crystal & space group & system & functional & remark & result & measured \\
\hline
TiMn2 & P63/mmc & +2.4% biaxial strain in the (0001) plane, other dimensions held & DFT-r2SCAN & doubtful: it relaxed to a cell whose proportions differ from the given one's by over 8% & density of states within about 0.4 eV of the Fermi energy 0.703 states/eV per atom; near-E_F spin polarization -29.90 %; highest spin moment of any atom 3.408 μ_B; E_strain 42.97 meV per atom; average in-plane stress (tensile positive) 1.313 GPa & - \\
NiAs-type BiRh & - & - & DFT (LDA) & - & volume 20.2 A^3/atom & volume = 20.55 Å³/atom (diffraction) \\
MoSe8SnZr2 & P2/m & - & MACE-MPA-0 (machine-learned potential) & doubtful: it includes the strain energy of another functional's geometry & ΔE_f -0.81 eV/atom & - \\
B2 rubidium chloride & - & ε_biax = +1% in the (110) plane, all other strains zero & DFT-PBEsol & without LO-TO splitting & maximum zone-center phonon frequency (no LO-TO splitting) 99 cm-1 & RbCl (Fm-3m): highest zone-centre phonon = 118 cm⁻¹ (film, far-infrared transmission) \\
ordered SnS1.25Se0.75 & P3m1 & -1% biaxial strain parallel to (0001) & PBE+D3(BJ) & - & ε_zz (z normal to the (0001) plane) 0.805 % & - \\
Lu2Si2O7 & C2/m & +3% biaxial strain in the (001) plane & optB88-vdW & - & electron band mass 0.49 m0 & - \\
ScBiFe2O6 & R3 & - & DFT-PBEsol & - & calculated band gap E_g 0.00 eV & - \\
Mg2S4SeZn3 & R3m & - & DFT-PBEsol & - & calculated minimum direct band gap 1.799 eV & - \\